C20H16Cl2N2O4Zn2 (P-1): theory against experiment

### Volume
| source | value | notes |
|---|---|---|
| r2SCAN+rVV10 | 10.46 Å³/atom | calculated |
| lab | 10.88 Å³/atom | 100 K, diffraction |